DFT results

We ran HSE06+D3 on CB₄Cl₆O (space group R3m) (at a pressure of 1 GPa) and found that its V/N is 20.6 Å³/atom. Experiment gives CB4Cl6O (R3m) at ambient pressure a volume of 22.69 Å³/atom (292 K, diffraction).
When Li₄SrCS (space group P6̄m2) is calculated with MACE-MPA-0 (machine-learned potential), the V/N is 18.1 Å³/atom.
When RuNiCu (space group Imm2) (+2.4% uniaxial strain along [010]) is calculated with DFT-r2SCAN, the V/N is 12.0 Å³/atom.
When palladium disulfide (PdS₂) (space group Pnnm) (+2.4% (100) biaxial strain) is calculated with DFT-r2SCAN, the V/N is 18.1 Å³/atom. Experiment gives unstrained PdS2 (Pbca) a volume of 18.99 Å³/atom (diffraction).
When Zn₄SiGeO₈ (space group C2/m) is calculated with DFT-PBEsol, the V/N is 10.2 Å³/atom.
We ran PET-OMat-S (machine-learned potential) on MnCoPd2Ni2 (space group P2/m) (+1.5% uniaxial strain along [010]) and found that its V/N is 12.9 Å³/atom.
We ran DFT-PBEsol on Zr4InSiC2 (space group P-6m2) and found that its V/N is 16.9 Å³/atom.
We ran DFT-HSE06 on Mg₂MoInO₆ (space group R3) and found that its V/N is 11.0 Å³/atom.
When MgPb₄S₅ (space group R3̄m) (-0.5% uniaxial strain parallel to [112̄0]) is calculated with DFT-HSE06, the V/N is 24.6 Å³/atom.
We ran DFT-PBEsol on Rh₃Ni₃Ru₂Al₈ (space group P4/mmm) (P4/mmm configuration, 83% heteroatomic pairs) and found that its V/N is 12.7 Å³/atom.
We ran r2SCAN+rVV10 on rutile SnO2 (space group P42/mnm) (+1.5% biaxial strain in the (100) plane) and found that its V/N is 12.1 Å³/atom. When unstrained SnO2 (P42/mnm) is measured, the volume is 11.92 Å³/atom (diffraction).
We ran mBEEF on HfIrSn (space group F4̄3m) and found that its V/N is 20.5 Å³/atom.
We ran DFT-r2SCAN on Mg₂BeCd₃S₆ (space group P3m1) and found that its V/N is 22.7 Å³/atom.
When zirconium(IV) telluride (ZrTe₂) (space group P3̄m1) is calculated with PET-OMAD-S (machine-learned potential), the V/N is 28.6 Å³/atom.
We ran DFT-r2SCAN on Ta₂Pd₂AlIn (space group P4̄m2) and found that its V/N is 18.9 Å³/atom.
When HfTa₂Si₂ (space group P4/mbm) is calculated with DFT-r2SCAN, the V/N is 16.2 Å³/atom.
We ran MACE-MPA-0 (machine-learned potential) on CrTi2HfN4 (space group R3m) (at 6 GPa) and found that its V/N is 9.6 Å³/atom.
When GaFe (space group Pm3̄m) is calculated with PET-OMat-S (machine-learned potential), the V/N is 12.1 Å³/atom. Experiment gives GaFe (R-3m) a volume of 13.33 Å³/atom (diffraction).
We ran PET-OMAD-S+D3(BJ) (machine-learned potential) on Al5GaSb5As (space group P1) and found that its V/N is 27.0 Å³/atom.
We ran MACE-MPA-0+D3(BJ) (machine-learned potential) on C₁₄H₂₄Si₂ (space group C2/m) and found that its V/N is 10.5 Å³/atom. As measured, C14H24Si2 (C2/m) has a volume of 10.27 Å³/atom (173 K, diffraction).
When antiperovskite Ba3SnO (space group Pm-3m) (+3% biaxial strain in the (001) plane) is calculated with r2SCAN+SOC, the V/N is 34.1 Å³/atom. Experimentally, unstrained Ba3SnO (Pm-3m) has a volume of 32.34 Å³/atom (diffraction).
When Ge₃SnSe₂Te₂ (space group P4mm) (-1.6% uniaxial strain parallel to [110]) is calculated with DFT-r2SCAN, the V/N is 26.1 Å³/atom.
We ran DFT-r2SCAN on columbium (Nb) and found that its V/N is 18.0 Å³/atom. In the lab, it shows a volume of 18.07 Å³/atom (diffraction).
We ran vdW-DF2 on ordered Cd₀.₂Hg₀.₈S (space group I4̄) and found that its V/N is 29.4 Å³/atom.
When Pb₂CdSnTe₄ (space group Cmmm) is calculated with PET-OMat-S (machine-learned potential), the V/N is 33.3 Å³/atom.
We ran DFT-PBEsol on CrPd₄Au₃ (space group I4/mmm) (moments aligned ferromagnetically) and found that its V/N is 15.3 Å³/atom.
We ran DFT-r2SCAN on La₄In₅S₁₃ (space group Pbam) and found that its V/N is 23.8 Å³/atom. In experiments on La4In5S13 (Pbam), the volume is 23.38 Å³/atom (diffraction).
When Au₃AgIn₃Bi₂ (space group C222₁) is calculated with DFT-HSE06, the V/N is 25.2 Å³/atom.
When Ti₃SiC (space group Pm3̄m) is calculated with DFT-r2SCAN, the V/N is 13.9 Å³/atom.
When ordered Mg₁.₅Zn₀.₅Au (space group Cmmm) is calculated with DFT-PBEsol, the V/N is 17.2 Å³/atom.
When RbCoBiCl₆ (space group P312) (spins antiparallel between neighbouring (0001) planes) is calculated with DFT-r2SCAN, the V/N is 31.4 Å³/atom.
We ran DFT-r2SCAN on VCo₃ (space group P6₃/mmc) (-3% (101̄0) biaxial strain) and found that its V/N is 10.1 Å³/atom. As measured, unstrained VCo3 (P6/mmm) has a volume of 11.21 Å³/atom (diffraction).